First-principles data

## Ni₆NbSi (space group P6̄m2), in the NbNi₆Ga lattice
PBEsol results
density of states within about 0.2 eV of the Fermi level: 0.436 states/eV per atom

## beryllium selenide (space group P4/nmm), +1% strain applied along the [100] axis
r²SCAN+D3(BJ) results
remark: without LO-TO splitting
highest zone-center phonon frequency: 614 cm-1
measured: BeSe (F-43m): highest zone-centre phonon = 501 cm⁻¹ (film, Raman scattering)

## Ti₂ZrSe₆ (space group R3̄), +3% biaxial strain parallel to (0001)
GFN1-xTB (tight binding) results
remark: doubtful: it relaxed to a cell whose proportions differ from the given one's by over 8%; without LO-TO splitting
highest zone-center phonon frequency: 222 cm-1

## ordered Zn₀.₇₅Cd₀.₂₅CN₂ (space group R3̄m)
PBEsol results
static dielectric constant: 17.0